Calculated properties

With DFT-LDA, we obtain for 3R-MoSe2 in R3m (uniaxially strained by +1.5% along [1-100]) (remark: without LO-TO splitting) a highest optical phonon frequency at Γ of 346 cm-1. As measured, MoSe2 (monolayer, P63/mmc) has a highest zone-centre phonon of 355.1 cm⁻¹ (monolayer, 4 K, near-resonant Raman).
Calculations on Ru3Al in Fm-3m with revTPSS yield a magnetic moment per atom of 0.33 μB/atom.
Calculations on Cs2SiCl6 in Fm-3m with WC yield a CBM effective mass of 0.70 m₀.
Calculations on Fe3MnCo2 in Cmmm with PET-OMat-S (machine-learned potential) yield a heat of formation of 0.04 eV atom⁻¹.
With r²SCAN+rVV10, we obtain for RhNiCuAl3 in Amm2 a V/N of 13.0 Å³/atom.
With OFR2, we obtain for NbS2 in P4_2/mnm (pressurized to 2.5 GPa) an electronic density of states near the Fermi level (within about 0.2 eV) of 0.528 states/eV per atom.
With r²SCAN, we obtain for ZnNbPt2 in P4/mmm a heat of formation of -0.71 eV atom⁻¹.
Calculations on Zr2GeAsTe2 in P-4m2 with r²SCAN+D3(BJ) (remark: without LO-TO splitting) yield a highest optical phonon frequency at Γ of 239 cm-1.
With PET-OMAD-S (machine-learned potential), we obtain for ZrTiZn2Si4 in P4mm a bulk elastic modulus of 120 GPa.
With GGA-PBEsol, we obtain for Cu2ZnSiS3Se in Cm a calculated E_g (direct) of 1.011 eV.
Calculations on GaAlS2Se in Cm (+0.5% (100) biaxial strain) with r²SCAN yield a static k value of 8.4.
Calculations on LaYRu2Co2B4 in C222 (uniaxially strained by -0.75% along [100]) with GGA-PBEsol yield a V/N of 13.5 Å³/atom.
With N12, we obtain for HfAlSi in P3_212 a V/N of 16.7 Å³/atom.
Calculations on SrCaZnTeO6 in Cm with r²SCAN+D3(BJ)-ATM yield an average ε_∞ of 3.906 and a n_∞ (orientational average) of 1.976.
Calculations on VPt in Pm-3m with OFR2 yield an electronic density of states near the Fermi level (within about 0.2 eV) of 1.555 states/eV per atom and a maximum atom-resolved spin moment of 1.842 μB.
With AM05+SOC, we obtain for SrPtZnAl2 in I4mm (remark: doubtful: it includes the strain energy of another functional's geometry) a heat of formation of -0.56 eV atom⁻¹.
Calculations on Li3N in Pm-3m (uniaxially strained by +3% along [001]) with r²SCAN0 yield a calculated bandgap energy of 2.55 eV. In the lab, unstrained Li3N (hexagonal alpha-Li3N, P6/mmm) shows a band gap of 2.18 eV (single crystal, optical measurement).
With r²SCAN, we obtain for CaY2O4 in Cmcm a cell parameter a of 3.299 Å, a lattice constant b of 10.99 Å, a cell length c of 10.88 Å, a mass per unit volume of 4.744 g/cm^3 and an average distance from each atom to its closest neighbor of 2.251 Å.
Calculations on BaSn3Te4 in Cmmm (fixed BaPb3Te4 cell) with HSE yield a calculated E_g (direct) of 0.836 eV.
With HSE, we obtain for MoPt8 in I4/mmm a lowest optical-branch frequency at the BZ center (negative for an imaginary mode) of 81.45 cm-1.
With SCAN, we obtain for HfNiCuAl in F-43m an electronic density of states near the Fermi level (within about 0.2 eV) of 0.408 states/eV per atom and a Fermi-surface average of v_F of 4.461 10⁵ m/s.
With r²SCAN+rVV10, we obtain for HfPt in P4/nmm a V/N of 18.6 Å³/atom. As measured, HfPt (Pm-3m) has a volume of 16.85 Å³/atom (diffraction).
With EAM (force field), we obtain for CoPtCu10 in C2/m a speed of sound (shear waves, polycrystal) of 2.321 km s⁻¹ and a Debye temperature from elastic wave velocities of 340.8 K.
Calculations on La4Pt4I3Br in Cm with rVV10 yield a heat of formation of -1.52 eV atom⁻¹.
Calculations on Ag2CdSnSTe3 in Cm with GGA-PBEsol yield a lowest optical-branch frequency at the BZ center (negative for an imaginary mode) of 28.57 cm-1.
Calculations on VSb4 in C2/c with PET-OMat-S (machine-learned potential) yield a heat of formation of 0.08 eV atom⁻¹.
With HSE, we obtain for CdPbSb2 in I-42d an electronic density of states near the Fermi level (within about 0.2 eV) of 0.028 states/eV per atom.
With r²SCAN, we obtain for IrPtCu in P4/nmm a lowest optical-branch frequency at the BZ center (negative for an imaginary mode) of 75.77 cm-1.
Calculations on GaAl2P3 in P3m1 (-1.2% (0001) biaxial strain) with r²SCAN yield an ε_zz (z normal to the (0001) plane) of 0.601 %.
With r²SCAN, we obtain for Ti2Al3 in C2/m an intrinsic resistivity at 300 K of 61.9 μΩ-cm.
With SOGGA, we obtain for Sc2PbTiO6 in R3 an average ε_∞ of 6.241, a n_∞ (orientational average) of 2.498 and a double refraction (n_e − n_o) of -0.087.
Calculations on Al2SnS in I-42d with PET-OMAD-S (machine-learned potential) yield an isotropic shear modulus μ (Hill approximation) of 22.23 GPa, an isotropic Young's modulus in the Voigt–Reuss–Hill (VRH) scheme of 58.59 GPa, a C11 of 72.29 GPa, a C12 of 46.71 GPa, a C13 of 42.27 GPa and a C33 of 74.83 GPa.